First-principles data

rocksalt chromium mononitride by revPBE (remark: not the ground state) => average vF 2.146 10⁵ m/s, spin polarisation of the electronic states near the Fermi level 73.57 %, max. atomic spin moment ms 2.361 μ_B [lab value: ordered moment 2.4 μB (for Cr, in the orthorhombic phase below the Néel point, by neutron diffraction)]
HZO (R-3m), at 4.5 GPa by MACE-MPA-0 (machine-learned potential) => lowest q = 0 optical phonon frequency ν_opt (minus sign if imaginary) 98.87 1/cm
TaNb3CN3 (Pmm2), -1% uniaxial strain along [001] by DFT (PBE) => V/N 11.0 Å³/atom
GeHfO4 (Cmmm) by revPBE => V/N 11.5 Å³/atom [lab value: GeHfO4 (I41/a): volume 10.34 Å³/atom (diffraction)]
AlB5N6 (Amm2), at 1.5 GPa by GFN1-xTB (tight binding) => electron effective mass 0.88 m₀
yttrium niobate (Cmmm), at 2.5 GPa by PBE0@PBE => calculated minimum direct band gap 5.159 eV [lab value: YNbO4 (C2/c) at ambient pressure: band gap 4.1 eV]
AuCoC2Se2 (Pc) by DFT (PBE) => calculated E_gap 0.00 eV
rutile GeO2 (P42/mnm) by HSE03 => calculated minimum direct band gap 3.147 eV [lab value: band gap 4.68 eV (rutile, 10 K, optical absorption)]
VMgBaO4 (I4mm) by DFT-LDA => V/N 13.4 Å³/atom
Ag2Rb2SiGeO6 (C2) by hybrid DFT (HSE06) => calculated E_gap 2.82 eV
Zn2CdMn3 (Cmmm) by DFT (PBEsol) => mass per unit volume 8.095 g/cc, mean nearest-neighbor separation 2.631 angstrom, lattice parameter a 3.892 angstrom, lattice parameter b 11.62 angstrom
Na4Mn4PAs3 (Pmm2) by r2SCAN+rVV10 => DOS near EF (about ±0.4 eV) 0.549 states/eV per atom, spin polarisation of the electronic states near the Fermi level -14.95 %, max. atomic spin moment ms 2.516 μ_B
tantalum(V) oxide (Cmmm), -1.5% biaxial strain in the (010) plane by DFT (PBE) (remark: doubtful) => electron effective mass 0.40 m₀
Mo3Hf2N5 (I4/mmm) by DFT (PBEsol) (remark: doubtful) => DOS near EF (about ±0.2 eV) 0.480 states/eV per atom
SiSn (R3m), -1% biaxial strain in the (0001) plane by PET-OMat-S (machine-learned potential) => V/N 27.5 Å³/atom
Ga3Ti2Hf3 (P63/mcm), -1.2% biaxial strain in the (0001) plane by DFT (r2SCAN) => E_strain 5.775 meV/atom, mean in-plane stress σ∥ (positive = tensile) -4.176 GPa
AuNa5O2S (P4/mmm), -1.6% biaxial strain in the (001) plane by PET-OMAD-S (machine-learned potential) => E_strain 2.335 meV/atom, mean in-plane stress σ∥ (positive = tensile) -1.242 GPa
spinel cadmium indate (Fd-3m), +1.5% biaxial strain in the (001) plane by DFT (PBEsol) => V/N 13.9 Å³/atom [lab value: unstrained CdIn2O4 (Fd-3m): volume 13.75 Å³/atom (diffraction)]
Ni2Co5Fe9 (P4/mmm), -2.4% uniaxial strain along [100] by MEAM (force field) => V/N 11.6 Å³/atom
PbSn (P63/mmc) by DFT (PBE) => calculated E_gap 0.00 eV
Ir2Si (P63/mmc) by DFT-LDA => lowest q = 0 optical phonon frequency ν_opt (minus sign if imaginary) -145.7 1/cm
NbAsI (Cm), -4.5% uniaxial strain along [100] by DFT (PBE) => V/N 26.2 Å³/atom
PdPtFeMn (Pmmm), on the lattice of MnFePtNi by DFT (PBE) => DOS near EF (about ±0.2 eV) 1.026 states/eV per atom, average vF 3.280 10⁵ m/s, spin polarisation of the electronic states near the Fermi level -43.61 %, max. atomic spin moment ms 3.429 μ_B
ZrPdSi2 (Pmn21), +2% uniaxial strain along [001] by PET-MAD-S 1.6 (machine-learned potential) => E_strain 3.724 meV/atom, σ_uniaxial (tensile > 0) 3.800 GPa
lithium orthogermanate (P-1), +2% biaxial strain in the (001) plane by DFT (PBEsol) => E_strain 3.049 meV/atom, mean in-plane stress σ∥ (positive = tensile) 2.806 GPa
Sc3InO6 (Pm) by DFT (PBEsol) => electron effective mass 0.51 m₀
AuPd (I4/mmm) by SevenNet-l3i5 (machine-learned potential) => V/N 16.7 Å³/atom
Al3In2ScN6 (P3m1) by HSEsol => calculated E_gap 1.76 eV
GaScBN3 (P-3m1), on the lattice of ScAlBN3 by DFT (r2SCAN) => calculated minimum direct band gap 1.085 eV
β-cobalt aluminide by DFT (PBE) => DOS near EF (about ±0.2 eV) 0.408 states/eV per atom, average vF 3.253 10⁵ m/s
LiKSe2 (P63/mmc) by DFT-LDA (remark: doubtful: it includes the strain energy of another functional's geometry) => ΔEf -0.88 eV atom⁻¹
MoCrBiAgO8 (I-4), -1% biaxial strain in the (110) plane by DFT (PBE) => lattice parameter c 11.70 angstrom, mass per unit volume 6.118 g/cc, mean nearest-neighbor separation 1.842 angstrom, shortest center-to-vertex distance in the Ag coordination polyhedron 2.511 angstrom, longest center-to-vertex distance in the Ag coordination polyhedron 2.626 angstrom, strain component in the direction normal to (110) 1.548 %